* ScAgTi2O6 in I-42m: optB88-vdW calculated Eg (direct) 1.785 eV
* CoNiSi4 in R-3m, +1.5% [11-20] uniaxial strain: DFT-PBEsol electronic DOS g(EF) 0.199 states/eV per atom
* SrTiO3 in R3m: GW (G₀W₀@PBE) calculated VBM–CBM gap 3.68 eV [measured: SrTiO3 (cubic perovskite, Pm-3m): band gap = 3.2 eV]
* tetragonal lithium metaborate, -1% [001] uniaxial strain: DFT-PBEsol volume 7.2 A^3/atom [measured: unstrained LiBO2 (P21/c): volume = 9.26 Å³/atom (diffraction)]
* CdZn2O3 in Cmc21, under biaxial strain of +1% in the (001) plane: DFT-PBE total energy per atom referenced to zero strain 1.251 meV per atom, mean biaxial stress (tension positive) 1.637 GPa
* ZrSnTe4 in P-4m2: AM05 (remark: doubtful: it includes the strain energy of another functional's geometry) heat of formation -0.32 eV per atom
* rock-salt SrO in Fm-3m: PBE+D3 (remark: doubtful; without LO-TO splitting) maximum zone-center phonon frequency (no LO-TO splitting) 204 cm⁻¹ [measured: highest zone-centre phonon = 224.2 cm⁻¹ (TO mode)]
* TiPt3Si3Ge in Pm: PET-MAD-S 1.6 (machine-learned potential) heat of formation -0.56 eV per atom
* TiCo3Al2 in P-3m1: DFT-r2SCAN magnetic moment 0.17 μB/atom
* In5Au2Sb7 in R3m, fixed In5Ga2Sb7 cell: DFT-PBEsol D(E) averaged from about 0.4 eV below to about 0.4 eV above EF 0.316 states/eV per atom
* W3Mo in P2/m, under biaxial strain of -1.6% in the (100) plane: AM05 calculated VBM–CBM gap 0.00 eV
* GeSi2O6 in C2, -1.2% uniaxial strain along [001]: DFT (LDA) effective mass of electrons 0.52 m₀